Computed values

[GGA-PBEsol] P1 Sn1 Sr1 [P4/nmm]: phonon-limited resistivity at 300 K along the best direction = 26.04 μΩ cm, ratio of the highest to the lowest resistivity by direction = 4.76, phonon-limited resistivity at 77 K by Ziman's formula = 7.42 μΩ cm, rise of the phonon-limited resistivity with temperature at 300 K = 0.35 % per K, Drude lifetime of the electrons at 300 K = 8.1 fs, plasma energy in PBEsol = 4.13 eV
[GGA-PBEsol] delta-YH2 [Fm-3m]: phonon-limited resistivity at 300 K along the best direction = 12.83 μΩ cm, ratio of the highest to the lowest resistivity by direction = 1.00, phonon-limited resistivity at 77 K by Ziman's formula = 1.65 μΩ cm, rise of the phonon-limited resistivity with temperature at 300 K = 0.416 % per K, Drude lifetime of the electrons at 300 K = 17.7 fs, plasma energy in PBEsol = 4.64 eV [observed: YH2 (Fm-3m): plasma energy 4.45 eV (film, ellipsometry)]
[GGA-PBEsol] Cu1 Sc1 Sn1 [P63mc]: phonon-limited resistivity at 300 K along the best direction = 14.98 μΩ cm, ratio of the highest to the lowest resistivity by direction = 2.77, phonon-limited resistivity at 77 K by Ziman's formula = 2.76 μΩ cm, rise of the phonon-limited resistivity with temperature at 300 K = 0.367 % per K, Drude lifetime of the electrons at 300 K = 54.2 fs, plasma energy in PBEsol = 2.18 eV
[r²SCAN] Cd2 Rb2 Sb1 Sn1 [P4mm]: phonon-limited resistivity at 300 K along the best direction = 25.41 μΩ cm, ratio of the highest to the lowest resistivity by direction = 38.17, phonon-limited resistivity at 77 K by Ziman's formula in r2SCAN = 8.45 μΩ cm, rise of the phonon-limited resistivity with temperature at 300 K in r2SCAN = 0.34 % per K, Drude lifetime of the electrons at 300 K in r2SCAN = 14.7 fs, plasma energy in r2SCAN = 2.98 eV
[GGA-PBEsol] NaNiCuP2 [I-4m2]: phonon-limited resistivity at 300 K along the best direction = 10.36 μΩ cm, ratio of the highest to the lowest resistivity by direction = 1.53, phonon-limited resistivity at 77 K by Ziman's formula = 1.73 μΩ cm, rise of the phonon-limited resistivity with temperature at 300 K = 0.386 % per K, Drude lifetime of the electrons at 300 K = 16.7 fs, plasma energy in PBEsol = 4.66 eV
[GGA-PBEsol] As1 Bi1 Th1 [P4/nmm]: phonon-limited resistivity at 300 K along the best direction = 12.30 μΩ cm, ratio of the highest to the lowest resistivity by direction = 2.04, phonon-limited resistivity at 77 K by Ziman's formula = 2.96 μΩ cm, rise of the phonon-limited resistivity with temperature at 300 K = 0.35 % per K, Drude lifetime of the electrons at 300 K = 15.1 fs, plasma energy in PBEsol = 4.68 eV
[GGA-PBEsol] B2 N2 Th1 Y1 [Amm2]: phonon-limited resistivity at 300 K along the best direction = 5.79 μΩ cm, ratio of the highest to the lowest resistivity by direction = 13.09, phonon-limited resistivity at 77 K by Ziman's formula = 0.55 μΩ cm, rise of the phonon-limited resistivity with temperature at 300 K = 0.51 % per K, Drude lifetime of the electrons at 300 K = 21.5 fs, plasma energy in PBEsol = 4.92 eV
[GGA-PBEsol] Ba3 Ge4 Rh4 [I-43m]: phonon-limited resistivity at 300 K along the best direction = 78.80 μΩ cm, ratio of the highest to the lowest resistivity by direction = 1.00, phonon-limited resistivity at 77 K by Ziman's formula = 14.47 μΩ cm, rise of the phonon-limited resistivity with temperature at 300 K = 0.35 % per K, Drude lifetime of the electrons at 300 K = 10.2 fs, plasma energy in PBEsol = 2.47 eV
[r²SCAN] Al3 Au3 Os2 [P4/mmm]: phonon-limited resistivity at 300 K along the best direction = 9.12 μΩ cm, ratio of the highest to the lowest resistivity by direction = 3.71, phonon-limited resistivity at 77 K by Ziman's formula in r2SCAN = 2.29 μΩ cm, rise of the phonon-limited resistivity with temperature at 300 K in r2SCAN = 0.36 % per K, Drude lifetime of the electrons at 300 K in r2SCAN = 13.1 fs, plasma energy in r2SCAN = 5.57 eV
[r²SCAN] Ag3 Ru1 Sc2 [P4/mmm]: phonon-limited resistivity at 300 K along the best direction = 6.65 μΩ cm, ratio of the highest to the lowest resistivity by direction = 2.36, phonon-limited resistivity at 77 K by Ziman's formula in r2SCAN = 2.01 μΩ cm, rise of the phonon-limited resistivity with temperature at 300 K in r2SCAN = 0.35 % per K, Drude lifetime of the electrons at 300 K in r2SCAN = 18.4 fs, plasma energy in r2SCAN = 4.96 eV
[GGA-PBEsol] Ga1 Nb2 Sb3 [P-4m2]: phonon-limited resistivity at 300 K along the best direction = 43.07 μΩ cm, ratio of the highest to the lowest resistivity by direction = 1.50, phonon-limited resistivity at 77 K by Ziman's formula = 7.07 μΩ cm, rise of the phonon-limited resistivity with temperature at 300 K = 0.366 % per K, Drude lifetime of the electrons at 300 K = 28.2 fs, plasma energy in PBEsol = 1.89 eV
[r²SCAN] La2 N4 Os1 [I4/mmm]: phonon-limited resistivity at 300 K along the best direction = 25.31 μΩ cm